Computed values

formula; symmetry; system; functional; remark; result; expt.
wurtzite GaP; P6_3mc, #186; neutral P self-interstitial (P_i), 36-atom cell, Ga-rich growth conditions; PBEsol; -; defect formation energy 4.1 eV; -
LaMnSi2; Cmcm, #63; -; PBE; -; "density of states within about 0.2 eV of the Fermi energy 0.405 states/eV per atom; spin polarization near EF -16.79 %; maximum site-projected spin moment 1.951 Bohr magnetons"; ordered moment 2.07 μB (for Mn, 2 K, neutron powder diffraction)
ordered Ge0.25Si0.75; R3m, #160; substitutional Ga impurity at the Ge site (GaGe) (site 2 of 4), site fraction 1/12; PET-OMAD-S (machine-learned potential); -; ΔE_sub 0.3 eV; -
Sr2Pd2In; P-1; Hg substituting for In, 1 in 6; r2SCAN; -; density of states within about 0.4 eV of the Fermi energy 0.432 states/eV per atom; -
HfSnSe2Te2; P2/m, #10; -; RPBE; -; density of states within about 0.2 eV of the Fermi energy 0.400 states/eV per atom; -
ordered Ga0.5Al0.5N; P3m1, #156; -; HSE06@PBE; -; calculated Eg^dir 4.220 eV; -
Nb; Im-3m; -; WC; -; density of states within about 0.4 eV of the Fermi energy 1.370 states/eV per atom; -
SnGe4SeTe4(11-20) surface; R3m, #160; t_film = 4.2 Å; PET-MAD-S 1.6 (machine-learned potential); -; surface energy per unit area 0.2 J m-2; -
AuSn2; Fm-3m; (111) surface, 7.7 Å film; PBEsol; -; density of states within about 0.2 eV of the Fermi energy 0.444 states/eV per atom; -
HfVO4; Cmmm, #65; -; PBEsol; doubtful; "density of states within about 0.4 eV of the Fermi energy 0.436 states/eV per atom; spin polarization near EF 98.89 %"; -
ordered GaAs0.5P0.5; P3m1, #156; neutral antisite As on the P sublattice (AsP) (site 3 of 3), 36-site supercell, all Δμ = 0 relative to the elemental phases; PBEsol; -; defect formation energy 0.2 eV; -
Li2ClF(110) surface; P4/mmm, #123; t_film = 16.5 Å; LDA; -; surface energy per unit area -0.2 J m-2; -
TaWGe2Si2; Amm2; (010) surface, 4.6 Å film; PBE; -; density of states within about 0.2 eV of the Fermi energy 0.848 states/eV per atom; -
LiBi; P4/mmm; (110) surface, 9.4 Å film; WC; doubtful; density of states within about 0.2 eV of the Fermi energy 0.459 states/eV per atom; -
HfTiZr2Si4O16; C2, #5; neutral Si vacancy defect (VSi) (site 1 of 3), 24-site supercell, all Δμ = 0 relative to the elemental phases; MACE-MPA-0 (machine-learned potential); -; defect formation energy 12.6 eV; -
Hf2SnSiO8; Immm; -; PBEsol; -; CBM effective mass 0.37 m_0; -
MgZnIn4S8; F-43m; -; PBE; -; B0 66 GPa; -
GaAl4Sb5; R3m; (11-20) surface, 6.5 Å film; PBE+D3(BJ); doubtful: it includes the strain energy of another functional's geometry; surface energy per unit area 0.8 J m-2; -
Cu2InAlO4(10-10) surface; P-3m1, #164; t_film = 13.5 Å; r2SCAN+rVV10; -; ionization energy 4.8 eV; -
ZnSiO3(001) surface; C2/m, #12; t_film = 5.5 Å; WC; -; calculated energy gap 2.7 eV; -
Ba2Pb2Zr3NbO12; I4mm, #107; -; PBEsol; doubtful; density of states within about 0.4 eV of the Fermi energy 0.191 states/eV per atom; -
Tl2TiF6; P-3m1, #164; -; PBEsol; -; "a 5.877 Å; c-axis lattice parameter 4.779 Å; ρ 6.628 g/cm^3; average nearest-neighbour interatomic distance 2.105 Å; mean Tl–neighbor distance (12 nearest neighbors) 2.995 Å"; a = 5.961, c = 4.856 Å (powder X-ray diffraction)
La4N2Se3; Pnnm, #58; -; HSEsol; -; calculated energy gap 1.8 eV; -
W2Mo(001) surface; I4/mmm, #139; t_film = 4.7 Å; PW91; doubtful: it includes the strain energy of another functional's geometry; surface energy per unit area 4.1 J m-2; -